At the r2SCAN level, strontium calcium silver arsenide (SrCaAgAs) [F-43m] (remark: without LO-TO splitting) shows a highest zone-center phonon frequency of 157 cm⁻¹. According to PBEsol, CaMnSn [P4/nmm] (on the lattice of CaRhSn) (remark: without LO-TO splitting) has a highest zone-center phonon frequency of 219 cm⁻¹. At the optB86b-vdW level, IrPtGe [F-43m] (remark: without LO-TO splitting) shows a highest zone-center phonon frequency of 241 cm⁻¹. At the r2SCAN level, As4In5Sb [R3m] (-0.75% uniaxial strain along [11-20]) (remark: without LO-TO splitting) shows a highest zone-center phonon frequency of 224 cm⁻¹. In the lab, unstrained BN (hexagonal, AA' stacking, P63/mmc) shows a highest zone-centre phonon of 1367 cm⁻¹ (infrared spectroscopy). According to r2SCAN, wurtzite BN (-0.5% biaxial strain in the (11-20) plane) (remark: without LO-TO splitting) has a highest zone-center phonon frequency of 1149 cm⁻¹. At the MACE-MPA-0 (machine-learned potential) level, the La-Sc-Ni-Sn compound LaScNi2Sn2 [P-3m1] (+2.25% shear strain between [11-20] and [0001]) (remark: without LO-TO splitting) shows a highest zone-center phonon frequency of 220 cm⁻¹. According to PBEsol, indium tin oxide (In2SnO5) [Cmcm] (remark: without LO-TO splitting) has a highest zone-center phonon frequency of 733 cm⁻¹. According to SevenNet-l3i5 (machine-learned potential), cadmium zinc sulfide (Cd4ZnS5) [I-4m2] (remark: without LO-TO splitting) has a highest zone-center phonon frequency of 282 cm⁻¹.